Q: What does r²SCAN give for SnPbAuI7 (space group P1) (remark: doubtful)?
A: The mean high-frequency relative permittivity is 7.140 and the long-wavelength refractive index n_∞ averaged over polarisation directions is 2.672.

Q: What does HSE give for Mn3Ni (space group Pm-3m) (remark: doubtful)?
A: The electronic DOS in a window of about ±0.2 eV centered on the Fermi energy is 0.593 states/eV per atom and the mean carrier speed at the Fermi energy is 4.067 10⁵ m/s.

Task: estimate the GGA-PBEsol result for TiVMoCo (space group F-43m).
Answer: Debye characteristic temperature from elastic data 498.1 K

Task: estimate the PET-OMat-S (machine-learned potential) result for TiSn3S6Se2 (space group C2/m).
Answer: incompressibility 38 GPa

Q: What does HISS give for In3GaP4 (space group P-4m2)?
A: The theoretical bandgap is 1.92 eV.
Measurements on In0.75Ga0.25P (P63mc) find a band gap of 1.6 eV (nanostructure, 10 K, photoluminescence assigned to band-to-band emission).

Q: What does r²SCAN give for GaAl2B2N5 (space group Imm2) (at 8 GPa)?
A: The length of lattice vector a is 2.842 Å, the lattice parameter b is 14.13 Å, the lattice constant c is 4.175 Å, the volumetric mass density is 4.266 g/cm3, the average nearest-neighbor distance ⟨d_NN⟩ is 1.677 Å and the shortest N–neighbor distance in the first coordination shell is 1.568 Å.

Task: estimate the HISS result for WRhNi4 (space group F-43m).
Answer: electronic DOS in a window of about ±0.2 eV centered on the Fermi energy 0.639 states/eV per atom

Task: estimate the EAM (force field) result for Mo3W3Pt2 (space group R32).
Answer: volume 16.3 Å³/atom

Task: estimate the r²SCAN-L result for SrAl2H2 (space group P-3m1) (using the SrGa2H2 cell parameters).
Answer: electronic DOS in a window of about ±0.2 eV centered on the Fermi energy 0.064 states/eV per atom

Task: estimate the GGA-PBEsol result for Ba2N2Br (space group C2/c).
Answer: Debye characteristic temperature from elastic data 229.6 K

Task: estimate the vdW-DF3-opt1 result for BeTe (space group F-43m).
Answer: volume 22.3 Å³/atom

Task: estimate the HSE06+D3 result for MgTe (space group R-3m) (+2% uniaxial strain along [11-20]).
Answer: theoretical direct band gap 2.952 eV, strain energy per atom 1.381 meV atom⁻¹ and uniaxial stress (tension positive) 0.672 GPa
In the lab, unstrained MgTe (F-43m) shows a band gap of 3.5 eV (quoted in the Experimental column of Table 1).